{"compound": "hafnium germanate", "space_group": "P4/mmm", "experiment": "HfGeO4 (I41/a): volume 10.34 Å³/atom (diffraction)", "method": "WC", "average volume per atom [Å^3/atom]": 10.0}
{"compound": "AgCd2CCl", "space_group": "Imma", "system": "Cm order", "method": "optB88-vdW", "remark": "doubtful: it includes the strain energy of another functional's geometry", "relative energy E_rel (reference: P4mm ordering) [meV/atom]": -6.364}
{"compound": "InGa2N3", "space_group": "Cm", "system": "-3% axial strain in the [010] direction", "method": "PBE+D3", "remark": "doubtful", "directionally averaged hole effective mass (harmonic mean) [mₑ]": 0.252}
{"compound": "MoReSSe3", "space_group": "P3m1", "system": "1 GPa", "method": "DFT-LDA", "average volume per atom [Å^3/atom]": 18.4}
{"compound": "chromium vanadate", "space_group": "Cmmm", "system": "initial space group Cmmm", "method": "DFT-LDA", "net magnetic moment μ [μB/atom]": 0.50}
{"compound": "RuNiGe2", "space_group": "Pmn21", "method": "GGA-PBE", "E_f [eV per atom]": -0.30}
{"compound": "ordered Sn0.25Ge0.75", "space_group": "P-3m1", "system": "biaxial ε∥ = +1.5%, (0001) plane", "method": "GGA-PBEsol", "lowest optical phonon frequency at Γ (imaginary shown as negative) [cm^-1]": 36.33}
{"compound": "Sc2GeSiO7", "space_group": "Cm", "method": "GGA-PBE", "me* [mₑ]": 2.34}
{"compound": "ScHf2NbO8", "space_group": "Cmm2", "method": "DFT-LDA", "directionally averaged hole effective mass (harmonic mean) [mₑ]": 1.970}
{"compound": "InAl5N6", "space_group": "P3m1", "system": "at 5 GPa", "method": "GGA-PBEsol", "calculated energy band gap [eV]": 1.47}
{"compound": "Nb2ZrO6", "space_group": "Immm", "method": "GGA-PBE", "DOS within ~0.2 eV of EF [states/eV per atom]": 1.018}
{"compound": "hexagonal Mg2Ni", "experiment": "a = 5.19, c = 13.21 Å (Mg2Ni type), density 3.43 g/cm³ (hexagonal, calculated from unit cell)", "method": "GGA-PBE", "cell length a [angstrom]": 5.198, "c [angstrom]": 13.20, "mass per unit volume [g/cm3]": 3.462, "mean nearest-neighbour distance [angstrom]": 2.645, "minimum Ni–neighbor distance d_min [angstrom]": 2.599}
{"compound": "Li2Zn3Te4", "space_group": "P-43m", "system": "biaxial ε∥ = +1.6%, (111) plane", "method": "PET-MAD-S 1.6 (machine-learned potential)", "energy relative to the unstrained structure [meV/atom]": 2.963, "mean in-plane normal stress in the tension-positive convention [GPa]": 1.098}
{"compound": "titanium nitride fluoride", "space_group": "F-43m", "method": "rSCAN", "average volume per atom [Å^3/atom]": 9.7}
{"compound": "monoclinic barium bismuthate", "space_group": "C2/m", "system": "shear strain of +4.5% between the [010] and [001] directions", "method": "r²SCAN+rVV10", "remark": "doubtful: so small a gap may close between the k-points", "calculated energy band gap [eV]": 0.09}
{"compound": "Cu2GaN2I", "space_group": "I-4m2", "method": "BLYP", "bulk modulus K [GPa]": 92}
{"compound": "ordered Cd0.5Zn0.5Te", "space_group": "P3m1", "method": "PBE+D3", "lowest optical phonon frequency at Γ (imaginary shown as negative) [cm^-1]": 30.41}
{"compound": "ZrVSe4", "space_group": "Pc", "method": "DFT-LDA", "remark": "doubtful: it includes the strain energy of another functional's geometry", "E_f [eV per atom]": -0.90}
{"compound": "ordered AlAs0.5Sb0.5", "space_group": "P3m1", "method": "PBE+D3", "average volume per atom [Å^3/atom]": 26.4}
{"compound": "NiAs-type nickel bismuthide", "space_group": "P6_3/mmc", "experiment": "a = 4.07, c = 5.36 Å (NiAs type, composition may deviate from nominal)", "method": "GGA-PBE", "cell length a [angstrom]": 4.170, "c [angstrom]": 5.250, "mass per unit volume [g/cm3]": 11.24, "mean nearest-neighbour distance [angstrom]": 2.683}
{"compound": "RhCuAl2", "space_group": "P4/mmm", "method": "GGA-PBE", "E_f [eV per atom]": -0.63}
{"compound": "NbSi3CGe3", "space_group": "R3m", "method": "r2SCAN meta-GGA", "mass per unit volume [g/cm3]": 4.605, "mean nearest-neighbour distance [angstrom]": 2.117, "cell length a [angstrom]": 7.112, "c [angstrom]": 10.05, "average nearest-neighbor distance at the 4-coordinate Nb site [angstrom]": 2.429}
{"compound": "PdNi3Ge4", "space_group": "Pm", "method": "LAK", "DOS within ~0.2 eV of EF [states/eV per atom]": 0.290}
{"compound": "In4TeSe2S", "space_group": "P3m1", "method": "SevenNet-l3i5+D3(BJ) (machine-learned potential)", "E_f [eV per atom]": -0.45}